First-principles data

half-Heusler SnAuSc in F-43m, No. 216 by DFT-PBEsol => volume 22.2 Å³ per atom [experiment: volume = 22.04 Å³/atom (diffraction)]
VHfSi2 in Cmmm, No. 65 by PET-OMat-S (machine-learned potential) => lowest optical phonon at the zone centre (negative if imaginary) -38.05 cm⁻¹